HSE06 predicts that Hg2Cu3S5 (R3m) has a theoretical band gap of 0.00 eV.
PBEsol+DMFT predicts that MnAl (Pm-3m) (+1% biaxial strain in the (111) plane) has a largest lasting moment of a d shell in the paramagnet of 2.605 μB and a largest instantaneous moment of a d shell of 2.994 μB.
PBEsol predicts that NaGeSb (R3m) has a shear modulus (Hill average) of 16.82 GPa, a Young's modulus (Hill average) of 42.50 GPa, an elastic constant C11 of 69.29 GPa, an elastic constant C12 of 17.16 GPa, an elastic constant C13 of 17.09 GPa and an elastic constant C33 of 38.37 GPa.
HSE06 gives TaNa2CsS4 (I-42m) a volume of 30.0 Å³ per atom.
PBEsol gives La2ZnTiO6 (R-3) a static dielectric constant of 117.0. In the lab, La2ZnTiO6 (P21/c) shows a static permittivity of 34 (polycrystal, 96% dense, microwave resonance at 4.25 GHz).
PET-OMAD-S (machine-learned potential) predicts that ScLiTe2 (P-3m1) has a volume of 24.6 Å³ per atom.
HSE06 gives Zn3HgSe4 (R3m) a theoretical band gap of 1.16 eV.
optB86b-vdW gives ZnSr2Ba (I4/mmm) a density of states within about 0.2 eV of the Fermi level of 0.996 states/eV per atom.